With DFT-r2SCAN, we obtain for rhombohedral Co2C3N6 (R-3c) (remark: without LO-TO splitting) a highest Γ-point phonon frequency of 2104 cm^-1.

With DFT-r2SCAN, we obtain for cubic HfRb2F6 (Fm-3m) (remark: without LO-TO splitting) a highest Γ-point phonon frequency of 595 cm^-1.

With DFT-r2SCAN, we obtain for KNa2B3O6 (P21/c) (remark: without LO-TO splitting) a highest Γ-point phonon frequency of 1573 cm^-1.

With DFT-r2SCAN, we obtain for hexagonal NbLi3O4 (P6_3mc) (remark: without LO-TO splitting) a highest Γ-point phonon frequency of 826 cm^-1.

With r²SCAN+rVV10, we obtain for K2Se5 (Cmcm) (remark: without LO-TO splitting) a highest Γ-point phonon frequency of 258 cm^-1.

Calculations on trigonal CrLiRbO4 (P31c) with DFT-r2SCAN (remark: without LO-TO splitting) yield a highest Γ-point phonon frequency of 992 cm^-1.

With DFT-r2SCAN, we obtain for rhombohedral HgPbF6 (R-3) (remark: without LO-TO splitting) a highest Γ-point phonon frequency of 519 cm^-1.

Calculations on trigonal AlLiF4 (P3_121) with r²SCAN+rVV10 (remark: without LO-TO splitting) yield a highest Γ-point phonon frequency of 840 cm^-1.

With r²SCAN+rVV10, we obtain for monoclinic TiSiSe4 (C2/m) (remark: without LO-TO splitting) a highest Γ-point phonon frequency of 453 cm^-1.

Calculations on Sr4Sb2O (I4mm) with DFT-r2SCAN (remark: without LO-TO splitting) yield a highest Γ-point phonon frequency of 296 cm^-1.

Calculations on cubic ZnY2Se4 (Fd-3m) with r²SCAN+rVV10 (remark: without LO-TO splitting) yield a highest Γ-point phonon frequency of 244 cm^-1.

Calculations on trigonal CdLaLiSb2 (P3m1) with DFT-r2SCAN (remark: without LO-TO splitting) yield a highest Γ-point phonon frequency of 276 cm^-1.

With DFT-r2SCAN, we obtain for Li4H3F (P3m1) (remark: without LO-TO splitting) a highest Γ-point phonon frequency of 1114 cm^-1.

Calculations on rock-salt BaO (Fm-3m) with DFT-r2SCAN (remark: without LO-TO splitting) yield a highest Γ-point phonon frequency of 103 cm^-1. In the lab, BaO (Fm-3m) shows a highest zone-centre phonon of 146 cm⁻¹ (infrared TO mode).

With DFT-PBEsol, we obtain for Nd2Ti3O9 (C2/m) (remark: without LO-TO splitting) a highest Γ-point phonon frequency of 929 cm^-1.

Calculations on rhombohedral BiB3S6 (R3) with r²SCAN+rVV10 (remark: without LO-TO splitting) yield a highest Γ-point phonon frequency of 968 cm^-1.

Calculations on orthorhombic Rb2GeBr2Cl2 (Fmm2) with r²SCAN+rVV10 (remark: without LO-TO splitting) yield a highest Γ-point phonon frequency of 171 cm^-1.

Calculations on rhombohedral NbBiPb2O6 (R3) with DFT-HSE06 (remark: without LO-TO splitting) yield a highest Γ-point phonon frequency of 784 cm^-1.

With DFT-r2SCAN, we obtain for CaMgTi2O6 (P21/m) (remark: without LO-TO splitting) a highest Γ-point phonon frequency of 803 cm^-1.

With DFT-r2SCAN, we obtain for NaTe2O6 (C2/m) (remark: without LO-TO splitting) a highest Γ-point phonon frequency of 768 cm^-1.

With r²SCAN+rVV10, we obtain for NaCa(BF4)3 (P312) (remark: without LO-TO splitting) a highest Γ-point phonon frequency of 1177 cm^-1.

Calculations on tetragonal HfBa2Se4 (I4/mmm) with r²SCAN+rVV10 (remark: without LO-TO splitting) yield a highest Γ-point phonon frequency of 242 cm^-1.

Calculations on ReO2N (Cmcm) with r²SCAN+rVV10 (remark: without LO-TO splitting) yield a highest Γ-point phonon frequency of 1223 cm^-1.

Calculations on pyrochlore Ta2Hg2O7 with DFT-r2SCAN (remark: without LO-TO splitting) yield a highest Γ-point phonon frequency of 904 cm^-1.

With r²SCAN+rVV10, we obtain for monoclinic AlCsP2O7 (P2_1/c) (remark: without LO-TO splitting) a highest Γ-point phonon frequency of 1276 cm^-1.

Calculations on monoclinic MoLiCsO4 (Cm) with r²SCAN+rVV10 (remark: without LO-TO splitting) yield a highest Γ-point phonon frequency of 945 cm^-1. When MoLiCsO4 (F-43m) is measured, the highest zone-centre phonon is 925 cm⁻¹ (single crystal, stimulated Raman scattering).

Calculations on orthorhombic LaPbO2Br (Cmcm) with DFT-HSE06 (remark: without LO-TO splitting) yield a highest Γ-point phonon frequency of 537 cm^-1.

Calculations on rhombohedral K2MgC2O6 (R-3m) with DFT-r2SCAN (remark: without LO-TO splitting) yield a highest Γ-point phonon frequency of 1444 cm^-1.

With r²SCAN+rVV10, we obtain for rhombohedral Ni2CsSe3 (R-3m) (remark: without LO-TO splitting) a highest Γ-point phonon frequency of 294 cm^-1.

With r²SCAN+rVV10, we obtain for monoclinic TiNa2S3 (C2/m) (remark: without LO-TO splitting) a highest Γ-point phonon frequency of 343 cm^-1.

With DFT-r2SCAN, we obtain for rhombohedral PbSb2S4 (R-3m) (remark: without LO-TO splitting) a highest Γ-point phonon frequency of 270 cm^-1.

Calculations on ZrCl4 (C2/m) with r²SCAN+rVV10 (remark: without LO-TO splitting) yield a highest Γ-point phonon frequency of 411 cm^-1.